DFT results

3C-silicon carbide (F-43m), -1% uniaxial strain along [110] / DFT-LDA / volume per atom: 10.0 Å3/atom; vs lab value: unstrained SiC (F-43m): volume 10.35 Å³/atom (diffraction)
HfTaC (P3m1) / DFT (PBEsol) / volume per atom: 14.6 Å3/atom